HSE run on Mg₂HgZnS₄ (magnesium mercury zinc sulfide) (No. 156) finished: calculated band gap = 2.13 eV
GGA-PBEsol run on CrPt5 (P4/mmm) finished: calculated band gap = 0.00 eV
r²SCAN run on Cd4ZnO5 (R3m) (remark: doubtful: the gap is so narrow that the bands may be crossed or inverted) finished: calculated band gap = 0.13 eV [observed: Cd0.8Zn0.2O (alloy, Fm-3m): optical gap = 2.52 eV (film, Optical gap)]
HSE run on LuAgTe₂ (lutetium silver telluride) (No. 113) finished: calculated band gap = 1.45 eV